Crystal; Symmetry; Case; experiment; Functional; Remark; Theoretical band gap [eV]
Zn2MgSe2Te; Imm2; -; -; r2SCAN meta-GGA; -; 1.76
Bi2GeSb2Te7; P-3m1; -; -; PBEsol0; -; 1.11
Cd4Ca4SiGe3; I4mm; -; -; DFT (PBEsol); -; 0.00
Hf-Zn-In compound Hf3Zn2In; P4/mmm; -; -; r²SCAN+SOC; -; 0.00
ordered Cd0.75Zn0.25O; Pm; -; Cd0.75Zn0.25O (alloy, Fm-3m): optical gap = 2.8 eV; DFT (PBEsol); -; 0.00
LiSrAs (lithium strontium arsenide); P-6m2; -; -; r2SCAN meta-GGA; -; 0.99
Ti3Si2 (titanium silicide); P4/mbm; -; -; HSE06 hybrid DFT; -; 0.00
YScIn2N4 (yttrium scandium indium nitride); P4mm; -1% uniaxial strain along [001]; -; rSCAN; -; 0.95
chalcopyrite AgInS2; I-42d; -; band gap = 1.9 eV (chalcopyrite, 298 K, low-temperature form); HSEsol+SOC; -; 1.40
AlAsSiSe; P3m1; +2% uniaxial strain along [11-20], other dimensions held; -; HSE06+D3; -; 1.59
Ca6SnO8 (calcium tin oxide); Fm-3m; -; -; LDA+U; -; 3.19
Lu3CuO6 (lutetium copper oxide); P-1; +2% uniaxial strain along [100]; -; r2SCAN meta-GGA; -; 0.66
Ta-Co-Cu compound Ta3Co2Cu; P-3m1; -; -; r²SCAN+rVV10; -; 0.00
Y4AsBiSb2; Cmmm; -3.6% biaxial strain in the (001) plane; -; HSE06 hybrid DFT; -; 0.00
IrTaO4 (iridium tantalum oxide); I4_1md; -; -; N12-SX; -; 2.54
BiSc4As2Te; Cmmm; -; -; HSE06 hybrid DFT; -; 0.00
AlCuSeTe; I2_12_12_1; -; -; HSE06 hybrid DFT; -; 1.82
AuNCO; Cmcm; on the lattice of AgNCO; -; HSE06+D3(BJ); -; 1.91
Ga3GeCN3; Pm; at 1.5 GPa; -; HSE06 hybrid DFT; -; 3.30
wurtzite InAs; P63mc; -4.5% biaxial strain in the (0001) plane; InAs (wurtzite, P63mc): band gap = 0.44 eV (nanostructure, 300 K, polarized photocurrent spectroscopy); sX-LDA; doubtful: the gap is so narrow that the bands may be crossed or inverted; 0.09
KRbSeS; P3m1; on the lattice of CsKSeS; -; PBE0; -; 2.70
In-Ni-Sn compound InNi2Sn; P4/mmm; on the lattice of PdNi2Sn; -; LDA (VWN); -; 0.00
SnPtGe; F-43m; -; -; r2SCAN meta-GGA; -; 0.00
SnZn2GeN4; I-4; -; -; PBEsol0+SOC; -; 2.63